First-principles data

compound	space group	system	experiment	theory	result
rhombohedral At3PbRb(01-12)	R3c	-	-	r²SCAN+rVV10	surface energy 0.15 J/m²
tetragonal Li2O8PbSrV2	P-4	-	-	r²SCAN, static, by perturbation theory	powder-averaged static d 5.46 pm/V; largest static d for like polarisations 7.46 pm/V
orthorhombic AsCu3Mg2MnSb2	Imm2	-	-	r2SCAN	density 6.10 g/cm³; energy above competing phases 60 meV/atom; cohesive energy 3.19 eV/atom; states at Fermi level 0.07 per eV per atom
hexagonal tantalum disilicide (TaSi2)	P6_222	-	bulk modulus 192.5 GPa (295 K, resonant ultrasound spectroscopy)	a learned potential, Reuss's bound at 300 K, on a structure that the potential relaxed and DFT didn't	Reuss bulk modulus at 300 K by a learned potential 188.1 GPa
SnSe	Cmc21	-	SnSe (Fm-3m): volume 27.27 Å³/atom (diffraction)	HSE06	volume 27.8 Å³ per atom
CaPd5	P6/mmm	(20-21) surface	-	r2SCAN	surface energy 1.41 J/m²
trigonal C2HfSc2	P-3m1	-	-	r²SCAN+D4	shear modulus 71 GPa; Young's modulus 176 GPa
monoclinic Bi4Pb7Se13	C2/m	-	-	HSE06	complexity factor of the electrons in HSE06 1.8; electron mass in HSE06, in the lightest direction 0.09 mₑ; electron mass in HSE06, in the heaviest direction 5.21 mₑ; least vertical distance from the electrons' band to the next, near its edge, in HSE06 0.16 eV; assured complexity factor of the electrons in HSE06 1.8; assured density-of-states mass of the electrons in HSE06 0.24 mₑ
triclinic Al3Ga3Os5Ru4Si9	P-1	-	-	PBEsol	bulk modulus 209 GPa
rhombohedral La2MgO2S2	R-3m	temperature: 300	-	Boltzmann equation in PET-MAD, on a structure that the potential relaxed and DFT didn't	mean lattice thermal conductivity at 300 K by the Boltzmann equation in a learned potential 4.59 W/(m K); lattice thermal conductivity in its best direction at 300 K by the Boltzmann equation in a learned potential 5.70 W/(m K); lattice thermal conductivity in its worst direction at 300 K by the Boltzmann equation in a learned potential 2.37 W/(m K); ratio of the best direction's lattice thermal conductivity to the worst's at 300 K by the Boltzmann equation in a learned potential 2.40; mean lattice thermal conductivity with one isotope of each element at 300 K by the Boltzmann equation in a learned potential 4.62 W/(m K); mean width of the phonons, as a share of their frequency, at 300 K by the Boltzmann equation in a learned potential 2.23 %
Lu3BiMo2O12	C2	(100) surface	-	r²SCAN+U	ionization potential 6.56 eV
rhombohedral B6CdO13Zn3	R3m	-	-	r2SCAN	volume 9.3 Å³ per atom